Simulation summary

Formula & Space group & System & Theory & Remark & Result & measured \\
\hline
Tl2Hg3Se4 & C2/c & - & LDA & - & energy of formation -0.2 eV per atom & - \\
MgCr2O4 & Fd-3m & - & PBE & - & energy of formation -2.2 eV per atom & formation enthalpy -1784.1 kJ/mol (298 K) \\
schreibersite (Fe3P) & - & - & BLYP & - & lattice constant a 9.217 Å; lattice constant c 4.445 Å & a = 9.11, c = 4.463 Å (tetragonal schreibersite-type, single crystal, 300 K, X-ray diffraction) \\
monoclinic ZnWO4 & - & - & vdW-DF2 & - & longitudinal speed of sound 4.85 km/s; transverse speed of sound 2.26 km/s; Debye temperature 324 K & - \\
CePt & Cmcm & - & RPBE & - & energy of formation -1.1 eV per atom & formation enthalpy -207.6 kJ/mol (298 K, high temperature calorimetry) \\
Ir3Ge7-type Mo3Sb7 & - & - & r2SCANh & - & lattice constant a 9.582 Å & a = 9.569 Å (cubic Ir3Ge7-type, 300 K, powder X-ray diffraction) \\
fcc Ir & Fm-3m & - & vdW-DF3-opt2 & - & bulk modulus 367 GPa & bulk modulus 370 GPa (polycrystal, 298 K) \\
NaCl-type YbS & - & - & r2SCAN+rVV10, corrected for spin-orbit coupling & - & energy of formation -2.5 eV per atom & formation enthalpy -97.9 kcal/mol (298 K) \\
BaMn2Sb2 & I4/mmm & - & HSE06+D3 & D3 may have made this false & lattice constant a 4.356 Å; lattice constant c 14.039 Å & a = 4.397, c = 14.33 Å (tetragonal ThCr2Si2-type, single crystal, 300 K, single-crystal XRD) \\
LaCuOSe & No. 129 & at the r2SCAN geometry & r2SCAN0 & - & calculated least direct gap 3.68 eV & band gap 2.8 eV (direct) \\
barium dysprosium copper oxide BaDy2CuO5 & No. 62 & - & r2SCAN+D3 & 4f levels left out & calculated least direct gap 1.59 eV & - \\
rutile SnO2 & No. 136 & - & r2SCAN+rVV10 & the highest polar mode's & TO phonon at Γ 608 cm⁻¹ & - \\
neodymium aluminum germanide NdAlGe & No. 109 & - & optB86b-vdW & - & longitudinal speed of sound 5.04 km/s; transverse speed of sound 3.02 km/s; Debye temperature 353 K & - \\
SrGeO3 & Pm-3m & - & HSE06 & - & elastic constant C33 333 GPa; elastic constant C44 162 GPa; elastic constant C66 162 GPa & - \\
Ca4PrO(BO3)3 & Cm & - & r2SCAN & of the electrons alone, at long wavelengths & birefringence 0.0327 & - \\
tetragonal NdVO4 & - & - & PBE+D3 & - & volume 15 Å³ per atom & volume 14.39 Å³/atom (diffraction) \\
zinc-blende ZnTe & - & - & PBE & - & static permittivity 12 & static permittivity 10.4 (zincblende) \\
CoSb2O6 & No. 136 & - & LDA & - & lattice constant a 4.610 Å; lattice constant c 9.308 Å & a = 4.64, c = 9.25 Å (trirutile) \\
half-Heusler MnPtSn & - & - & BEEF-vdW & - & spin moment of Mn 3.95 μB & ordered moment 3.52 μB (cubic half-Heusler, for Mn, 2 K, powder neutron diffraction) \\
Na2Mg(CO3)2 & R-3 & - & HSEsol & - & bulk modulus 75 GPa & bulk modulus 71.1 GPa (single crystal, synchrotron single-crystal XRD in a diamond-anvil cell to 13.7 GPa) \\
thallium niobium sulfide Tl4Nb2S11 & No. 2 & - & PBE & - & energy of formation -0.6 eV per atom & - \\
L12 ScPt3 & - & - & r2SCAN, corrected for spin-orbit coupling & - & energy of formation -1.1 eV per atom & formation enthalpy -380 kJ/mol \\
β-brass (CuZn) & Pm-3m & - & AM05 & - & lattice constant a 2.908 Å & a = 2.945 Å (diffraction) \\
monoclinic CrS & - & - & optB86b-vdW & in its own antiferromagnetic order & net moment 0.0 μB per atom & - \\
antifluorite Li2Se & - & - & RPBE & - & energy of formation -1.2 eV per atom & formation enthalpy -442.3 kJ/mol (calorimetry) \\
orthorhombic perovskite LaGaO3 & - & - & BLYP & - & elastic constant C33 259 GPa; elastic constant C44 81.4 GPa; elastic constant C66 92.7 GPa & - \\
GdPd3 & Pm-3m & - & BEEF-vdW & in its own antiferromagnetic order & net moment 0.0 μB per atom & saturation moment per atom 1.75 μB (cubic AuCu3 type, 1.8 K, isothermal magnetisation) \\
Zn2MoO4(TeO3) & P21 & on the r2SCAN structure & DD-RSH-CAM with spin-orbit coupling & - & calculated least direct gap 6.16 eV & - \\
KSbSe2 & No. 2 & structure relaxed with r2SCAN+rVV10 & HSE06 & - & calculated band gap 2.1 eV & - \\
Cs2AgInCl6 double perovskite & No. 225 & structure relaxed with r2SCAN+rVV10 & HSE06 with spin-orbit coupling & - & calculated least direct gap 2.35 eV & - \\
zinc-blende GaSb & F-43m & - & vdW-DF2 & - & volume 33 Å³ per atom & - \\
NaH3Se2O6 & No. 14 & - & rev-vdW-DF2 & - & calculated least direct gap 4.25 eV & optical gap 4.95 eV (α, single crystal, 293 K, optical absorption edge) \\